DFT results

crystal	symmetry	case	functional	remark	result	experiment
trigonal ScGaAl2N4	P3m1	under 3 GPa	r2SCAN meta-GGA	-	lowest optical phonon frequency at Γ (imaginary shown as negative) 112.6 1/cm; κ_l,avg (300 K) 76.50 W m-1 K-1; κ_lat ⊥ c at room temperature 97.75 W m-1 K-1; κ_L along the c axis at room temperature 34.00 W m-1 K-1; directionally averaged lattice thermal conductivity at room temperature without isotope scattering 78.37 W m-1 K-1	-
tetragonal Be2SnSiAs4	I-4	biaxial ε_∥ = +1.6%, (110) plane	HSE06 hybrid DFT	-	atomic volume 21.0 A^3/atom	-
ferroelectric orthorhombic hafnium oxide	-	biaxial ε_∥ = -1%, (001) plane	r2SCAN meta-GGA	-	lowest optical phonon frequency at Γ (imaginary shown as negative) 125.4 1/cm; κ_l,avg (300 K) 13.18 W m-1 K-1; directionally averaged lattice thermal conductivity at room temperature without isotope scattering 13.22 W m-1 K-1	unstrained HfO2 (phase not stated): thermal conductivity 1.73 W/(m K) (ceramic)
NiRh3Zr8	P422	-	SevenNet-l3i5 (machine-learned potential)	-	atomic volume 19.9 A^3/atom	-
ZrNbV4	F-43m	-	r2SCAN meta-GGA	-	a-axis lattice constant 7.226 Å; calculated density 6.830 g/cm^3; average distance from each atom to its closest neighbor 2.698 Å	-
tetragonal BaCdW2O8	I-4m2	-	r2SCAN meta-GGA	without LO-TO splitting	top zone-centre optical mode 998 1/cm	-
MgIr2Sn2	P-3m1	-	HSE06 hybrid DFT	without LO-TO splitting	top zone-centre optical mode 303 1/cm	-
rhombohedral B5PAsSb3	R3m	biaxial ε_∥ = -0.75%, (10-10) plane	optB86b-vdW	-	computed min. direct gap 1.008 eV	-
SnSi4	Imm2	-	PET-OMat-S (machine-learned potential)	-	κ_l,avg (300 K) 34.88 W m-1 K-1; directionally averaged lattice thermal conductivity at room temperature without isotope scattering 37.57 W m-1 K-1	-
Ca2ZnTe3	P-3m1	-	SCAN+rVV10	-	harmonic average of the effective mass of holes over crystal directions 0.327 m₀	-
trigonal ZrNbVN3	P-3m1	-	vdW-DF	-	density of states within about 0.4 eV of the Fermi energy 0.388 states/eV per atom	-
trigonal NbSnSSe3	P3m1	-	rVV10	-	E_f -0.46 eV/atom	-
trigonal ScAuS2	P3m1	-	vdW-DF3-opt1	doubtful	electron band mass 0.28 m₀	-
CoBiS	Pmn21	-	PET-OMat-S (machine-learned potential)	-	atomic volume 18.4 A^3/atom	-
tetragonal ordered Mg0.5Hg0.5S	I-42d	-	TPSS	-	atomic volume 24.9 A^3/atom	-
tetragonal K2TlTaSe4	I-42m	biaxial ε_∥ = -2.4%, (001) plane	DFT (PBEsol)	-	lowest optical phonon frequency at Γ (imaginary shown as negative) 41.45 1/cm; direction-averaged optical dielectric constant 5.982; directionally averaged long-wavelength refractive index 2.446; double refraction (n_e − n_o) 0.428	-
Cd2HgZnSe4	R3m	-	DFT (PBEsol)	-	atomic volume 26.8 A^3/atom	-
monoclinic Na2Li2Cd2Se3S	C2	-	r²SCAN+D3(BJ)	-	atomic volume 22.8 A^3/atom	-
Y2CuZnBi2O2	P-4m2	-	r2SCAN meta-GGA	-	lowest optical phonon frequency at Γ (imaginary shown as negative) 50.40 1/cm	-
tetragonal AgMn2InTe4	I-42m	biaxial ε_∥ = +0.75%, (001) plane	mBJ	-	net magnetic moment μ 0.00 μ_B/atom	-
trigonal SrPbCu2O2Se2	P3m1	-	r²SCAN+rVV10	-	computed electronic band gap 0.00 eV	-
AuGeSiP3	Cm	-	optB88-vdW	-	density of states within about 0.2 eV of the Fermi energy 0.128 states/eV per atom	-
Ba2ScO3Cl	P4/nmm	-	r2SCAN meta-GGA	-	atomic volume 18.8 A^3/atom	-
orthorhombic sulfur (S)	Cmme	under 0.5 GPa	rVV10	-	atomic volume 23.7 A^3/atom	S (Fddd) at ambient pressure: volume 25.32 Å³/atom (diffraction)